{"compound": "DyFeO3 orthoferrite", "method": "r2SCAN", "formation enthalpy [eV atom⁻¹]": -2.8, "experiment": "formation enthalpy -1379 kJ/mol (compiled experimental thermochemistry)"}
{"compound": "hexagonal HoPtIn", "space_group": "#189", "method": "r2SCAN", "remark": "4f moments left out", "magnetic moment [μB/atom]": 0.0}
{"compound": "monoclinic Ba3La4O9(11-1) slab", "space_group": "#9", "method": "r2SCAN", "surface energy σ [J m-2]": 0.8}
{"compound": "monoclinic CaTi8Sn15O32", "space_group": "#8", "method": "r²SCANh", "magnetic moment [μB/atom]": 0.0}